Calculated properties

PBEsol predicts that LiHfRhSn intermetallic [#216] has a mass density of 10.47 g/cm^3, an average nearest-neighbor distance of 2.758 Å, an a-axis lattice constant of 6.368 Å and a Hf-site bond length averaged over the 8 nearest neighbours of 2.758 Å. In the lab, SiP (Cmc21) shows a density of 2.4 g/cm³ (powder). r2SCAN+D3(BJ) predicts that SiP [C2/m] has a mass density of 2.407 g/cm^3, an average nearest-neighbor distance of 2.257 Å, an a-axis lattice constant of 15.70 Å, a lattice constant b of 3.514 Å, a c-axis lattice parameter of 9.278 Å and an angle β between the conventional lattice vectors a and c of 107.2 degrees. r2SCAN predicts that the zirconium tungsten oxide ZrW3O8 [#8] has a mass density of 8.266 g/cm^3, an average nearest-neighbor distance of 1.948 Å, an a-axis lattice constant of 12.36 Å, a lattice constant b of 4.043 Å, a c-axis lattice parameter of 6.578 Å and an angle β between the conventional lattice vectors a and c of 109.6 degrees. r2SCAN predicts that TaCu6Al5 intermetallic [#65] has a mass density of 7.214 g/cm^3 and an average nearest-neighbor distance of 2.522 Å. Experiment gives Rb2ReCl6 (Fm-3m) a = 9.868 Å (5 K, powder X-ray diffraction). r2SCAN predicts that the rubidium rhenium chloride Rb2ReCl6 [#225] has a mass density of 3.758 g/cm^3, an average nearest-neighbor distance of 2.631 Å, an a-axis lattice constant of 10.02 Å and a Rb-site bond length averaged over the 12 nearest neighbours of 3.547 Å. As measured, CaCo2As2 (I4/mmm) has c = 10.273 Å (ThCr2Si2-type collapsed tetragonal, x-ray diffraction). r2SCAN predicts that the calcium cobalt arsenide CaCo2As2 [#139] has a mass density of 6.303 g/cm^3, an average nearest-neighbor distance of 2.477 Å, an a-axis lattice constant of 4.007 Å, a c-axis lattice parameter of 10.10 Å and an As-site bond length averaged over the 4 nearest neighbours of 2.309 Å. r2SCAN gives Y2Ru2O7 pyrochlore (-2% biaxial strain parallel to (001)) a mass density of 6.370 g/cm^3, an average nearest-neighbor distance of 2.042 Å, a shortest O–neighbor distance in the first coordination shell of 1.986 Å, a d_max from O to its first coordination shell of 2.184 Å and a lattice strain Δd/d_0 of the (001) planes of 1.762 %. r2SCAN predicts that Nb2Ni2Zn3 [C2/m] has a mass density of 8.460 g/cm^3, an average nearest-neighbor distance of 2.442 Å, an a-axis lattice constant of 8.684 Å, a lattice constant b of 3.928 Å, a c-axis lattice parameter of 6.184 Å and an angle β between the conventional lattice vectors a and c of 111.7 degrees.